{"compound": "TiSi", "space_group": "Fm-3m", "method": "DFT-PBEsol", "theoretical density [g/cc]": 3.948, "average nearest-neighbor distance ⟨dNN⟩ [Å]": 2.518, "a-axis lattice constant [Å]": 5.037, "⟨dNN⟩ (Si site, 6-fold coordination) [Å]": 2.518, "measured": "TiSi (yeite, FeB type, Pnma): density 4.24 g/cm³ (single crystal, calculated from EBSD cell and empirical formula)"}
{"compound": "CrSbCl", "space_group": "P3m1", "method": "DFT (LDA)", "remark": "not the ground state", "net magnetic moment μ [μB/atom]": 1.18}
{"compound": "CaMg2Sb2", "space_group": "P-3m1", "method": "DFT-r2SCAN", "atomic volume [Å3/atom]": 28.5, "measured": "volume 28.51 Å³/atom (diffraction)"}
{"compound": "In2Ga8As5Sb5", "space_group": "Cm", "method": "DFT-PBEsol", "ΔHf [eV/atom]": -0.17}
{"compound": "Cu2MnSnTe4", "space_group": "I-42m", "method": "DFT-PBE", "average DOS within approximately ±0.2 eV of the Fermi level [states/eV per atom]": 0.286, "spin polarization near the Fermi level [%]": 2.15, "maximum local spin moment [Bohr magnetons]": 4.424}
{"compound": "Mg10TlGa", "space_group": "C2", "method": "PET-MAD-S 1.6 (machine-learned potential)", "ΔHf [eV/atom]": -0.02}
{"compound": "Co", "space_group": "Fm-3m", "method": "WC", "average DOS within approximately ±0.2 eV of the Fermi level [states/eV per atom]": 1.188, "⟨vF⟩ [10⁵ m/s]": 3.685, "spin polarization near the Fermi level [%]": -73.52, "maximum local spin moment [Bohr magnetons]": 1.671, "measured": "Co (cubic close-packed (fcc), nanocrystalline, Fm-3m): ordered moment 1.8 μB (film, 21.6 nm, for Co, 300 K, SQUID magnetometry)"}
{"compound": "NbWS3Te", "space_group": "P3m1", "method": "MACE-MPA-0 (machine-learned potential)", "remark": "doubtful: it includes the strain energy of another functional's geometry", "ΔHf [eV/atom]": -0.72}
{"compound": "NbSe2", "system": "2D form, +3% uniaxial strain along a shortest lattice vector", "method": "PET-OMAD-S (machine-learned potential)", "E(ε) − E(0) [meV atom⁻¹]": 5.187, "2D uniaxial stress σ (positive in tension) [N/m]": 1.699}
{"compound": "Ti4Pt3NiSi8", "space_group": "Pm", "method": "PET-OMat-S (machine-learned potential)", "bulk elastic modulus [GPa]": 134}
{"compound": "ScCd4", "space_group": "I4/m", "system": "-3% uniaxial strain along [001]", "method": "DFT-r2SCAN", "total density of states (TDOS) at EF [states/eV per atom]": 0.538}
{"compound": "tetragonal PtS", "system": "+0.75% biaxial strain in the (001) plane", "method": "DFT-PBEsol", "remark": "doubtful", "calculated band gap [eV]": 0.54, "measured": "unstrained PtS (P42/mmc): optical gap 0.8 eV (298 K)"}
{"compound": "ordered MoS0.5Se1.5", "space_group": "P2/m", "system": "+1.5% shear strain between [010] and [001]", "method": "PBE+D3(BJ)", "E(ε) − E(0) [meV atom⁻¹]": 0.303, "shear stress component [GPa]": 0.339}
{"compound": "ordered Mg0.375Zn0.625S", "space_group": "Pm", "system": "+2% biaxial strain in the (100) plane, other dimensions held", "method": "PET-OMAD-S (machine-learned potential)", "E(ε) − E(0) [meV atom⁻¹]": 7.582, "half-trace of the in-plane stress tensor (compression negative) [GPa]": 2.855}
{"compound": "HfTaCSi", "space_group": "R3m", "method": "DFT-PBE", "average DOS within approximately ±0.2 eV of the Fermi level [states/eV per atom]": 0.603, "⟨vF⟩ [10⁵ m/s]": 4.274}
{"compound": "Sb2Te2S", "space_group": "R3m", "method": "PBE+D3(BJ)", "ΔHf [eV/atom]": -0.17}
{"compound": "ordered InSe0.5S0.5", "space_group": "Pmn21", "method": "DFT-PBE", "electron effective mass [m₀]": 0.33}
{"compound": "Hf4C3N", "space_group": "R-3m", "method": "DFT-PBE", "atomic volume [Å3/atom]": 12.2}
{"compound": "Al6P2AsSb3", "space_group": "Pmm2", "method": "PET-OMAD-S (machine-learned potential)", "remark": "without LO-TO splitting", "highest optical phonon frequency at Γ [cm⁻¹]": 403}
{"compound": "Ba3CaP2O", "space_group": "P4/mmm", "method": "DFT-r2SCAN", "remark": "doubtful: it includes the strain energy of another functional's geometry", "ΔHf [eV/atom]": -1.44}
{"compound": "ordered LiBr0.5I0.5", "space_group": "R3m", "method": "r2SCAN+rVV10", "electron effective mass [m₀]": 0.40}
{"compound": "In4SiGe3O14", "space_group": "R-3m", "system": "-2% uniaxial strain along [1-100]", "method": "DFT-PBE", "a-axis lattice constant [Å]": 6.865, "lattice parameter c [Å]": 16.91, "theoretical density [g/cc]": 6.619, "average nearest-neighbor distance ⟨dNN⟩ [Å]": 1.928, "minimum distance from Ge to its nearest neighbors [Å]": 1.886, "maximum distance from Ge to its first-shell neighbors [Å]": 1.936}
{"compound": "K2TaNbO6", "space_group": "P4mm", "system": "+1.5% uniaxial strain along [100]", "method": "WC", "remark": "doubtful", "hole effective mass (harmonic mean over directions) [m₀]": 1.530}
{"compound": "SnGeSb4Te8", "space_group": "Cm", "system": "-1% uniaxial strain along [001]", "method": "PBEsol0", "remark": "doubtful: the step to a band edge, which was taken from another method's bands, may not hold here", "calculated band gap [eV]": 0.98}
{"compound": "BaIn2SbP", "space_group": "P63mc", "method": "DFT-PBE", "ΔHf [eV/atom]": -0.51}
{"compound": "K2Ag2SiGeO6", "space_group": "C2", "method": "DFT-PBEsol", "ΔHf [eV/atom]": -1.56}
{"compound": "Na3LiBrCl3", "space_group": "R3m", "method": "SevenNet-l3i5+D3(BJ) (machine-learned potential)", "atomic volume [Å3/atom]": 27.3}
{"compound": "VFe", "space_group": "Pm-3m", "system": "-1.5% biaxial strain in the (001) plane", "method": "DFT-PBEsol", "average DOS within approximately ±0.2 eV of the Fermi level [states/eV per atom]": 1.340, "⟨vF⟩ [10⁵ m/s]": 2.762, "spin polarization near the Fermi level [%]": 60.90, "maximum local spin moment [Bohr magnetons]": 0.870, "E(ε) − E(0) [meV atom⁻¹]": 3.248, "half-trace of the in-plane stress tensor (compression negative) [GPa]": -3.066, "measured": "unstrained VFe (Pm-3m): ordered moment 0.91 μB (for Fe, ordered alloy, average Fe moment)"}
{"compound": "ordered Ta0.5Nb0.5C", "space_group": "R-3m", "system": "-1.5% biaxial strain in the (0001) plane", "method": "DFT (LDA)", "atomic volume [Å3/atom]": 10.6}
{"compound": "ordered ZnS0.5Te0.5", "space_group": "R3m", "method": "PET-OMAD-S (machine-learned potential)", "bulk elastic modulus [GPa]": 58}
{"compound": "ZnAl2GeO6", "space_group": "I4/m", "method": "r2SCAN+rVV10", "electron effective mass [m₀]": 0.30}
{"compound": "Co7Ge4", "space_group": "P-6m2", "method": "DFT (LDA)", "atomic volume [Å3/atom]": 11.5}